Relaxed structures from a DFT study of Sr on Zr's site in ZrO2 (Pca21)

They can include metastable forms and reference structures, such as a clean host or a free molecule. Learned potentials proposed many of the starting structures, and made any amorphous part.

A periodic cell (O64SrZr31), relaxed in r2SCAN with forces of up to 0.30 eV/Å left:
96
Lattice="10.5722 0 0 5.2861 -10.1442 0 5.2861 0 -10.1948" pbc="T T T"
Sr 10.523 -8.837 -10.179
Zr 13.465 -6.269 -10.053
Zr 18.423 -6.232 -10.075
Zr 10.639 -3.805 -10.126
Zr 15.942 -3.831 -10.15
O 14.609 -9.946 -8.942
O 11.983 -5.221 -8.94
O 9.276 -4.884 -8.915
O 14.644 -4.924 -8.865
O 6.692 -0.233 -8.873
O 11.918 -0.19 -8.932
O 19.751 -10.084 -8.814
O 17.213 -5.221 -8.837
O 8.783 -7.359 -8.549
O 16.667 -7.879 -8.442
O 13.946 -2.304 -8.425
O 8.662 -2.2 -8.401
O 13.999 -7.311 -8.333
O 5.987 -2.874 -8.349
O 11.283 -2.863 -8.343
O 11.391 -7.87 -8.108
Zr 18.339 -8.997 -7.667
Zr 5.097 -1.172 -7.659
Zr 10.378 -1.168 -7.655
Zr 13.012 -9.002 -7.628
Zr 15.708 -6.27 -7.578
Zr 10.404 -6.222 -7.616
Zr 13.043 -3.895 -7.627
Zr 7.762 -3.841 -7.631
O 14.444 -9.965 -6.378
O 9.139 -4.875 -6.351
O 6.491 -0.196 -6.351
O 11.8 -0.188 -6.412
O 9.15 -9.941 -6.331
O 6.512 -5.25 -6.342
O 11.784 -5.28 -6.325
O 14.418 -4.905 -6.347
O 7.215 -7.941 -5.859
O 4.543 -2.205 -5.863
O 9.85 -7.246 -5.811
O 15.173 -7.241 -5.766
O 7.209 -2.865 -5.848
O 12.486 -2.9 -5.815
O 9.859 -2.199 -5.821
O 12.566 -8.014 -5.676
Zr 16.014 -8.979 -5.119
Zr 10.733 -8.947 -5.109
Zr 8.099 -6.266 -5.092
Zr 13.364 -6.264 -5.05
Zr 5.436 -3.865 -5.124
Zr 10.722 -3.887 -5.057
Zr 8.077 -1.182 -5.094
Zr 13.372 -1.221 -5.123
O 14.63 -9.954 -3.86
O 11.96 -0.22 -3.911
O 9.341 -9.988 -3.833
O 6.706 -5.263 -3.838
O 11.997 -5.286 -3.757
O 9.333 -4.888 -3.789
O 14.63 -4.829 -3.813
O 6.683 -0.189 -3.831
O 6.004 -2.807 -3.389
O 6 -8.004 -3.262
O 8.614 -7.298 -3.275
O 3.312 -2.208 -3.275
O 8.63 -2.202 -3.315
O 11.246 -7.95 -3.246
O 13.993 -7.277 -3.227
O 11.281 -2.916 -3.234
Zr 7.771 -9.077 -2.662
Zr 5.191 -6.19 -2.679
Zr 13.03 -8.974 -2.61
Zr 5.107 -1.196 -2.572
Zr 10.391 -1.177 -2.558
Zr 10.353 -6.265 -2.532
Zr 13.035 -3.918 -2.479
Zr 7.709 -3.838 -2.52
O 6.139 -4.801 -1.476
O 14.3 -10.079 -1.387
O 1.311 -0.33 -1.388
O 9.13 -9.911 -1.273
O 3.723 -5.303 -1.26
O 6.432 -0.163 -1.284
O 11.641 -5.223 -1.215
O 8.992 -4.917 -1.224
O 6.431 -6.932 -0.877
O 4.487 -2.222 -0.807
O 7.397 -8.074 -0.739
O 12.649 -7.979 -0.745
O 9.928 -7.242 -0.681
O 7.182 -2.805 -0.715
O 9.851 -2.194 -0.748
O 1.958 -2.973 -0.636
Zr 10.721 -8.982 -0.013
Zr 8.045 -1.166 -0.008
Zr 2.728 -1.143 -0.03
